- Hg₂CdS₃(010) slab (space group Imm2), 12.4 Å film: Stillinger-Weber (force field) surface energy 0.66 J/m2
- TiZr₂N (space group P6₃/mmc): HSE (remark: doubtful: it includes the strain energy of another functional's geometry) enthalpy of formation -0.90 eV/atom
- CsLaTe2 (space group R-3m), (11-20) surface, 7.0 Å film: r²SCAN calculated direct gap Eg,dir 1.514 eV
- CuZnF5 (space group C2/c), neutral F vacancy (site 3 of 3), 28-atom cell: GGA-PBEsol (remark: not the ground state; doubtful: the moment doesn't fit the electron count, so bands are partly filled on this k-mesh) electronic density of states near the Fermi level (within about 0.4 eV) 0.289 states/eV per atom, electron spin polarization in an energy window around EF 0.47 %, net μ_spin per cell 6.375 μ_B, maximum spin magnetic moment on a single atom 0.995 μ_B
- Ga₂ZnRhSc₄ (space group R3̄m), neutral Zn vacancy defect, 32-atom cell, from the pure elements: GGA-PBEsol formation enthalpy 1.44 eV
- Pt₉MnZr₂ (space group P4/mmm), neutral Zr on the Pt site (site 1 of 4), 24-atom cell, from the pure elements: GGA-PBEsol formation enthalpy -1.26 eV
- Hf₄CN (space group Cmmm): r²SCAN lattice constant a 7.562 Å, b 7.577 Å, lattice parameter c 3.292 Å, ρ 13.03 g/cm³, nearest-neighbor distance averaged over all atoms 2.244 Å, shortest interatomic distance 2.240 Å
- Mn₅B₂Ga (space group I4/mcm): PET-OMat-S (machine-learned potential) cell volume per atom 10.4 A^3/atom
- Al₉Y₂Ca (space group R3̄m), neutral Y on the Ca site, 48-atom cell: WC electronic density of states near the Fermi level (within about 0.4 eV) 0.473 states/eV per atom
- WNbS₂Se₂ (space group P3m1), I on the Se site (site 3 of 4), 1 in 16: HSEsol (remark: doubtful: the cells may differ in a second way, such as a distortion that only some of them made, so their differences needn't come from the stated change) electronic density of states near the Fermi level (within about 0.4 eV) 0.240 states/eV per atom
- monoclinic 1T'-tungsten ditelluride, 2D sheet, 4 layers: rev-vdW-DF2 work function Φ 4.70 eV [observed: WTe2 (Pmn21): work function 4.9 eV ((001) face, laser ARPES)]
- Sr₂SbBr (space group I4₁/amd): r²SCAN cell volume per atom 36.6 A^3/atom